DFT (PBEsol) run on hexagonal InRuAs (indium ruthenium arsenide) [P-62m] finished: V/N = 17.2 Å³ per atom
mTASK run on CuBC4N4 [P-43m] finished: calculated lowest direct bandgap = 3.961 eV
PET-MAD-S 1.6 (machine-learned potential) run on cubic Cs2MgPbCl6 (cesium magnesium lead chloride) [Fm-3m] (remark: without LO-TO splitting) finished: highest optical phonon frequency at Γ = 281 1/cm
r2SCAN meta-GGA run on orthorhombic Ag-Ni-Al compound AgNi3Al4 [Cmmm] finished: V/N = 12.8 Å³ per atom
HSE06 hybrid DFT run on orthorhombic Sr-Zn-Ga compound SrZnGa [Imm2] finished: V/N = 24.2 Å³ per atom
EV93 run on orthorhombic AsPSr2Zn [Cmc21] finished: orientationally averaged effective hole mass (harmonic average) = 0.368 m_0
r2SCAN meta-GGA run on hexagonal Au-In-Sn compound AuInSn [P63mc] finished: V/N = 24.3 Å³ per atom
r2SCAN+D3(BJ) run on trigonal Pt2S2Se4Ti [P3m1], under biaxial strain of -1.5% in the (0001) plane finished: lattice constant a = 3.565 Å, lattice parameter c = 16.83 Å, calculated density = 7.332 g cm⁻³, mean distance to the closest neighbouring atom = 2.462 Å, shortest Ti–neighbor distance in the first coordination shell = 2.432 Å, largest Ti–ligand distance in the first coordination shell = 2.577 Å
HSE03 run on Zr3Se2Te4 [P-3m1] finished: density of electronic states g(E) within roughly 0.2 eV on either side of the Fermi level = 0.222 states/eV per atom
r2SCAN-L run on Zr3SSe3Te2 [P3m1] finished: density of electronic states g(E) within roughly 0.2 eV on either side of the Fermi level = 0.188 states/eV per atom
PET-OMAD-S (machine-learned potential) run on Zr3Pt2RhZn3 [P-62m] finished: elastic tensor component C44 = 77.89 GPa, Poisson's ratio from the Hill-averaged bulk and shear moduli = 0.331, longitudinal sound velocity vl (polycrystalline) = 4.612 km/s, aggregate shear-wave velocity VS = 2.318 km/s, ΘD (elastic) = 303.0 K
HSE06 hybrid DFT run on orthorhombic dicalcium cuprate (Ca2CuO3) [Immm], under biaxial strain of -1% in the (100) plane (remark: without LO-TO splitting) finished: highest optical phonon frequency at Γ = 686 1/cm [expt.: unstrained Ca2CuO3 (Immm): highest zone-centre phonon = 670 cm⁻¹ (powder, FTIR transmission)]
optB88-vdW run on orthorhombic Sr-Mg-In-Pd compound SrMg4InPd2 [Immm] (remark: doubtful: it includes the strain energy of another functional's geometry) finished: mixing energy relative to SrMg5Pd2 and SrIn5Pd2 in the Immm structure = -18.91 meV per atom
r2SCAN meta-GGA run on monoclinic barium carbonate [P21/m] finished: C-site bond length averaged over the 3 nearest neighbours = 1.294 Å
DFT (PBEsol) run on TiSiO4 [Cmmm], at 20 GPa (remark: without LO-TO splitting) finished: highest optical phonon frequency at Γ = 934 1/cm
DFT (PBEsol) run on Ag2AlBSe4 [I-4] (remark: doubtful) finished: κL perpendicular to c at 300 K = 0.921 W/(m K)